DFT results

Q: What does WC give for Au5 Pt1 (C2/m)?
A: The mean atomic volume is 17.0 Å³/atom.

Q: What does HSE06 give for Bi1 In1 Sb2 Te6 (Imm2)?
A: The mean atomic volume is 31.9 Å³/atom.

Q: What does r2SCAN give for Na2HgSiS4 (I-42m) (on the lattice of Ag2HgSiS4) (remark: without LO-TO splitting)?
A: The maximum zone-center phonon frequency (no LO-TO splitting) is 545 cm-1.

Task: estimate the r2SCAN result for Cu2 Ga2 Se1 Te3 (C2).
Answer: lowest q = 0 optical phonon frequency ν_opt (minus sign if imaginary) 60.79 cm-1

Task: estimate the vdW-DF-cx result for geikielite (MgTiO3) (R-3) (-3% uniaxial strain along [0001]).
Answer: mean atomic volume 10.2 Å³/atom
In the lab, unstrained MgTiO3 (R-3) shows a volume of 10.26 Å³/atom (diffraction).

Task: estimate the r2SCAN result for C2 Co1 Y1 (Amm2).
Answer: mean atomic volume 11.9 Å³/atom

Task: estimate the PBEsol result for Al2 Ge1 S1 (I4̄2d) (-0.5% isotropic strain within the (110) plane).
Answer: calculated direct gap Eg,dir 1.397 eV

Q: What does SevenNet-0 (machine-learned potential) give for Ir1 La1 P1 (P6₃/mmc)?
A: The mean atomic volume is 20.9 Å³/atom.

Task: estimate the PBEsol result for ZrV5C6 (P4/mmm) (on the lattice of ZrTi5C6).
Answer: density of states N(E) averaged over approximately EF ± 0.4 eV 0.647 states/eV per atom

Q: What does vdW-DF3-opt1 give for F6 Na1 Rb2 Tl1 (R3̄)?
A: The ΔHf is -2.61 eV atom⁻¹.

Q: What does GLLB-SC give for Ba1 Hf1 N2 (P4/nmm)?
A: The calculated band-gap energy is 2.74 eV.
In experiments on it, the band gap is 2.17 eV (polycrystal, optical absorption edge).

Q: What does optB86b-vdW give for Fe2 Ni1 Ru5 (I4/mmm)?
A: The density of states N(E) averaged over approximately EF ± 0.2 eV is 1.264 states/eV per atom.

Q: What does rSCAN give for Cd1 Mg3 O4 (R3̄m) (remark: doubtful)?
A: The mh* (harmonic average over directions) is 0.997 mₑ.

Task: estimate the PBEsol result for Ca1 Cd2 La1 (Fm3̄m).
Answer: elastic stiffness coefficient c44 33.16 GPa, ν_VRH 0.283, aggregate compressional wave velocity VP 3.561 km s⁻¹, aggregate shear-wave velocity VS 1.959 km s⁻¹ and Debye temperature derived from elastic moduli 214.5 K

Task: estimate the rVV10 result for In2CdF4 (I4/mmm) (+1.2% biaxial strain in the (001) plane).
Answer: calculated band-gap energy 1.31 eV

Q: What does r2SCAN give for Mg4 Ra2 S3 Se3 (C2)?
A: The ΔHf is -1.80 eV atom⁻¹.

Task: estimate the r2SCAN+D3(BJ) result for Ru1 Ta1 V1 W1 (P4mm) (-3% uniaxial deformation along [110]).
Answer: density of states N(E) averaged over approximately EF ± 0.2 eV 0.420 states/eV per atom, ⟨vF⟩ 3.688 10⁵ m/s, strain energy 12.10 meV/atom and stress along the uniaxial loading direction (positive for tension) -8.541 GPa

Task: estimate the PET-MAD-S 1.6 (machine-learned potential) result for Ag5H3F2 (C2/m) (remark: without LO-TO splitting).
Answer: maximum zone-center phonon frequency (no LO-TO splitting) 812 cm-1

Task: estimate the r2SCAN result for Sr3Al2As4 (C2/c).
Answer: mean atomic volume 27.0 Å³/atom

Q: What does PET-MAD-S 1.6 (machine-learned potential) give for Cu1 Ga1 Ir1 Pd1 (F4̄3m) (+2% isotropic strain within the (001) plane)?
A: The strain energy is 6.019 meV/atom and the mean in-plane normal stress in the tension-positive convention is 3.836 GPa.

Task: estimate the HSE06 result for Be3 Cd3 Se1 Te5 (P3m1).
Answer: calculated direct gap Eg,dir 1.572 eV

Q: What does r2SCAN+D4 give for Au1 K3 O2 Rb2 Te1 (Pmm2) (remark: doubtful)?
A: The electron band mass is 1.00 mₑ.

Task: estimate the HSE06 result for Zr2PtAl3 (Cmmm).
Answer: density of states N(E) averaged over approximately EF ± 0.2 eV 0.417 states/eV per atom, G_VRH 74.19 GPa, VRH Young's modulus 187.2 GPa, ν_VRH 0.262, aggregate compressional wave velocity VP 5.634 km s⁻¹ and aggregate shear-wave velocity VS 3.200 km s⁻¹

Q: What does PBEsol+DMFT give for Au1 Hf2 Mo1 (Fm3̄m)?
A: The largest screened d-shell local moment in the paramagnetic phase is 0.057 Bohr magnetons, the maximum short-time (τ = 0) d-shell moment is 1.656 Bohr magnetons and the mass enhancement m*/m is 1.026.

Q: What does r2SCAN give for lead sulfide (R3m)?
A: The lowest q = 0 optical phonon frequency ν_opt (minus sign if imaginary) is 36.48 cm-1.

Task: estimate the r2SCAN result for In4 Lu1 S8 Sc1 (C2/m) (-2% isotropic strain within the (010) plane).
Answer: density of states N(E) averaged over approximately EF ± 0.4 eV 0.383 states/eV per atom, strain energy 4.399 meV/atom and mean in-plane normal stress in the tension-positive convention -1.417 GPa

Q: What does RPA@r2SCAN give for Al4 N1 P3 (Pm3̄m) (remark: doubtful: the cell and its end members may not have kept one structure)?
A: The formation energy referenced to the Fm3̄m phases of AlN and AlP is 397.8 meV/atom.

Task: estimate the r2SCAN+D4 result for CuInSiS4 (I-4) (+1% biaxial strain in the (001) plane) (remark: without LO-TO splitting).
Answer: maximum zone-center phonon frequency (no LO-TO splitting) 527 cm-1

Task: estimate the LDA result for CaHgBr2 (R-3m).
Answer: mh* (harmonic average over directions) 1.197 mₑ, elastic stiffness coefficient c11 23.75 GPa, elastic stiffness coefficient c12 6.34 GPa, elastic stiffness coefficient c13 3.72 GPa and elastic stiffness coefficient c33 22.19 GPa

Task: estimate the PBEsol result for scheelite-type barium molybdate (+2.4% uniaxial deformation along [100]).
Answer: strain energy 1.489 meV/atom and stress along the uniaxial loading direction (positive for tension) 1.241 GPa

Q: What does PBEsol give for Cu1 Lu1 Si1 (P6₃mc) (remark: without LO-TO splitting)?
A: The maximum zone-center phonon frequency (no LO-TO splitting) is 331 cm-1.

Q: What does r2SCAN give for Al1 N2 Ta2 V1 (P4/nmm)?
A: The mean atomic volume is 11.8 Å³/atom.